Simulation summary

RuNiGeSi [P21/m]; PBEsol; average volume per atom 13 A^3/atom
Li2TiMoO6 [R3]; SCAN; computed VBM–CBM gap 2.9 eV
TaMnRuAl [F-43m]; r2SCAN; DOS within ~0.2 eV of E_F 0.731 states/eV per atom; mean Fermi velocity ⟨v_F⟩ 2.284 10⁵ m/s; spin polarization around the Fermi energy -96.47 %; maximum local spin moment 1.134 μ_B
BaAl2HfO6 [R32]; PBE; m_e* 0.63 m0
TaNb3N4 [P-6m2], +0.75% biaxial strain in the (0001) plane; PBE (remark: doubtful); DOS within ~0.2 eV of E_F 0.099 states/eV per atom
CaTiMoO6 [P312], +2% uniaxial strain along [0001]; r2SCAN; average volume per atom 13 A^3/atom
tetragonal hafnia; SevenNet-l3i5 (machine-learned potential) (remark: without LO-TO splitting); top zone-centre optical mode 671 cm^-1 [experiment: HfO2 (P21/c): highest zone-centre phonon 773 cm⁻¹ (Raman scattering)]
K4CdAs2 [R-3m]; PBE; hole effective mass (harmonic mean over directions) 1.948 m0
mercuric sulfide [P3221]; PBE (remark: without LO-TO splitting); top zone-centre optical mode 340 cm^-1 [experiment: highest zone-centre phonon 342 cm⁻¹ (Raman and infrared spectroscopy)]
germanium monosulfide [R3m]; PBE; average volume per atom 21 A^3/atom [experiment: GeS (Pnma): volume 20.48 Å³/atom (diffraction)]
InAl2N2As [I-4m2], on the lattice of GaAl2N2As; rev-vdW-DF2; DOS within ~0.2 eV of E_F 0.156 states/eV per atom
Zr6Fe8Cu15 [Fm-3m]; PBE; average volume per atom 14 A^3/atom
BaSrTi2O6 [R3m], +1.5% biaxial strain in the (0001) plane; PBE0; computed VBM–CBM gap 4.4 eV [experiment: Ba0.5Sr0.5TiO3 (alloy, Pm-3m): optical gap 3.05 eV (film, spin-coated at 5500 rpm on Si(100), annealed 850 C, reflectance Tauc plot)]
CdZnSeS [Pmm2], -1% biaxial strain in the (001) plane; PBE; softest optical mode frequency at q = 0 (negative if unstable) 60.02 cm^-1
Mg2Zn2S3Se [P3m1], +2.4% biaxial strain in the (10-10) plane, other dimensions held; HSE06@PBE; computed VBM–CBM gap 2.7 eV
AlBNAs [P-6m2]; r²SCAN+D3(BJ); hole effective mass (harmonic mean over directions) 0.191 m0
In5GaN6 [P31m]; PBEsol; K_0 143 GPa
ScMg2TaO6 [Fm-3m]; PBE; calculated density 4.824 g/cc; mean nearest-neighbour distance 2.144 Å; length of lattice vector a 7.990 Å; mean bond length between the Mg site and its 12 nearest neighbours 2.825 Å
SnSi2 [P3m1]; LDA; stiffness matrix element C33 156.3 GPa; stiffness matrix element C44 43.29 GPa
WMoSe4, 2D sheet, +0.8% uniaxial strain along a shortest lattice vector; HSE06@PBE; computed VBM–CBM gap 2.0 eV
Sn2PbS3 [P-3m1]; SevenNet-l3i5 (machine-learned potential); formation energy -0.5 eV per atom
SrPbTi2O6 [I-42m], -0.5% biaxial strain in the (001) plane; PBEsol (remark: doubtful: the result may have an error that comes from the set-up or the analysis); m_e* 0.65 m0
Ga2AlAs3 [P-4m2], +1.5% biaxial strain in the (110) plane; r²SCAN0; computed VBM–CBM gap 2.4 eV
HfTiN2 [P4/mmm], -1.6% uniaxial strain along [110]; PET-OMat-S (machine-learned potential); average volume per atom 11 A^3/atom
GeBiSbS4, 2D sheet; PBE (remark: doubtful: the gap is so narrow that the bands may be crossed or inverted); computed E_g (direct) 0.435 eV
Co4Ga2O7 [P63/mmc]; PBE+U; maximum local spin moment 2.670 μ_B
PtNi3Ge2Si2 [P4mm], -1% biaxial strain in the (001) plane; SevenNet-l3i5 (machine-learned potential); strain energy 1.298 meV atom⁻¹; direction-averaged in-plane stress σ_ip (positive for tension) -1.564 GPa
Ge3Si [R3m]; PBE (remark: without LO-TO splitting); top zone-centre optical mode 382 cm^-1
NaGdO2 [I41/amd], +1% biaxial strain in the (001) plane; PBE; strain perpendicular to the (001) plane -1.273 %
SnNbH4 [R-3m]; PET-OMat-S (machine-learned potential); K_0 90 GPa
Ag3Cd [P63/mmc], -0.75% uniaxial strain along [0001]; PBEsol; DOS within ~0.2 eV of E_F 0.223 states/eV per atom; strain energy 0.552 meV atom⁻¹; uniaxial stress σ (positive in tension) -0.990 GPa
cubic cesium lead tribromide [Pm-3m]; GW (G0W0@LDA); computed VBM–CBM gap 2.7 eV